Calculated properties

CdCo7B16O32 (C2)
functional: r²SCANh
remark: the magnetic order is undecided
net spin moment: 0.05 Bohr magnetons per atom

Ti5Sn (Cmmm)
functional: r²SCAN
cell volume per atom: 17.9 Å³/atom

LuB12 (Fm-3m), (211) slab
functional: r²SCAN
surface energy σ: 3.03 J/m^2

TeS4O14 (P21/c)
functional: r²SCAN+rVV10
cell volume per atom: 13.1 Å³/atom

KNaGa2O4 (I-4)
functional: r²SCAN
cell volume per atom: 14.0 Å³/atom

TiTa2AlC2 (P6_3/mmc)
functional: r²SCAN
modulus of rigidity: 153 GPa
elastic modulus: 371 GPa

HgSb2 (P-3m1), point defect P_i
functional: r²SCAN+rVV10
remark: sensitive to the k-mesh, with the framework broken
P binding energy (one added atom): -1.31 eV

Mg9Sn5 (P63/m)
functional: r²SCAN
modulus of rigidity: 27 GPa
elastic modulus: 69 GPa

Gd2Zn (I4/mmm)
functional: r²SCAN
mean E_vac for a set of vacancies: 1.64 eV

A-site-ordered spinel LiInCr4S8
functional: r²SCAN+U
net spin moment: 0.86 Bohr magnetons per atom

Sr2IrSi (Pnma), (201) slab
functional: r²SCAN
surface energy σ: 0.69 J/m^2

La2Al17 (R-3m), (10-11) slab
functional: the study of adsorption in HSE06 (starting from r²SCAN's structures)
energy of chlorine adsorption with the Heyd–Scuseria–Ernzerhof (HSE06) functional: -1.647 eV

Mn2Ni5Ge (Pbam), (041) slab
functional: learned potential, on a structure that it relaxed and DFT didn't
oxygen adsorption energy predicted by a machine-learning interatomic potential on a structure optimised by the potential rather than by DFT: -0.24 eV

Gd7LuGa8O24 (Cm)
functional: r²SCAN
ρ_calc: 8.25 g/cm^3
decomposition energy (negative if stable): 32 meV atom⁻¹
cohesive energy per atom: 6.02 eV/atom

K2CaBr4 (Pbam)
functional: G0W0 from r²SCAN (with r²SCAN's spin-orbit coupling added)
theoretical Eg^dir (G0W0+SOC): 7.14 eV
theoretical minimum direct gap minus fundamental gap from G0W0 with spin-orbit coupling: 0.00 eV

Cu2VO3(AsO4) (Cm)
functional: r²SCAN+U
E_form: -1.50 eV/atom

MgIn2S4 (P4_122)
functional: r²SCAN
theoretical minimum direct energy gap: 1.71 eV

Sc2V2O7 (C2/m)
functional: r²SCAN+U
ρ_calc: 3.60 g/cm^3
decomposition energy (negative if stable): 18 meV atom⁻¹

Sc2AlH2 (I4/mmm)
functional: r²SCAN
E_form: -0.65 eV/atom

KBaPS4 (Pnma), (101) slab
functional: r²SCAN+rVV10
remark: about 0.7 eV more on a face of like energy
E_vac − E_CBM (semilocal DFT): 2.41 eV
ionisation energy I at the semilocal level: 4.97 eV

Ag6InSb (Pmm2), (100) surface
functional: the study of adsorption in the RPA (on RPBE's orbitals and structures)
energy of on-top CO relative to the most favourable alternative site in the random-phase approximation: 0.11 eV

Cu3Au-type MnNi3, point defect P_i
functional: r²SCAN
P binding energy (one added atom): -0.29 eV
partial atomic volume of a single added P atom: 16.8 Å³
change in total magnetic moment of the cell on adding one P atom: -0.08 μB

BaZn2Si2O7 (Cmcm)
functional: r²SCAN
ρ_calc: 4.31 g/cm^3
decomposition energy (negative if stable): -3 meV atom⁻¹
cohesive energy per atom: 5.53 eV/atom

Ba2TeSe3 (Immm)
functional: r²SCAN+rVV10
net spin moment: 0.00 Bohr magnetons per atom

KNb3S6 (P-6m2)
functional: r²SCAN
ρ_calc: 4.20 g/cm^3
decomposition energy (negative if stable): 97 meV atom⁻¹
cohesive energy per atom: 5.05 eV/atom
electronic DOS g(EF): 0.44 per eV per atom

Na3Mg2SbS6 (C2/m), (131) slab
functional: r²SCAN
surface energy σ: 0.38 J/m^2

La2Cu5Ga3 (Pm), (013) slab
functional: r²SCAN
surface energy σ: 1.12 J/m^2

Zn2CoTeO6 (C2/c), point defect V_O⁰, O-rich
functional: r²SCAN+U
ΔEf: 3.19 eV

MgMnBi (P2_1/m)
functional: r²SCAN
bulk modulus: 43 GPa

W2In (P-3m1), (01-11) slab
functional: r²SCAN
remark: on (01−11), next to In and W
r2SCAN E_act for N2_ads dissociation: 1.02 eV
TS energy for N2 bond scission calculated with the r2SCAN meta-GGA: 0.202 eV

Li2MnSiO4 (Pmn2_1)
functional: r²SCAN+U
cell volume per atom: 10.5 Å³/atom
experimental value: volume 10.52 Å³/atom (295 K, diffraction)

CdZnS2 (P-4m2)
functional: r²SCAN+rVV10
E_form: -0.86 eV/atom